(001)-oriented anatase-type ZrO2 surface (I4_1/amd, No. 141), 5.3 Å thin film by PBE => theoretical E_g 3.62 eV [experimental value: bulk ZrO2 (phase not stated): band gap 5.6 eV (nominal reported gap)]
Mo3SeS5, atomically thin sheet by AM05 => theoretical E_g 1.64 eV
SiSn (P-6m2), (0001) surface, 20.9 Å film, hydrogen-capped by HSE06@PBE => theoretical E_g 0.74 eV
Mg3Zn3Te2Se4 (Cm, No. 8) by HSE06@PBE => theoretical E_g 2.44 eV
GaSe, atomically thin sheet by PBE0@PBE => theoretical E_g 3.26 eV
(10-10)-oriented MoAl5 surface (P6_322, No. 182), 8.5 Å thin film by PBEsol => theoretical E_g 0.00 eV
tetragonal SrTiO3 (I4/mcm) by PBEsol => theoretical E_g 1.97 eV [experimental value: band gap 3.2 eV (single crystal, 4.2 K, spectroscopic ellipsometry)]
zinc-blende BP (F-43m) by HSE06 => theoretical E_g 1.97 eV [experimental value: band gap 2.2 eV (powder, optical spectroscopy)]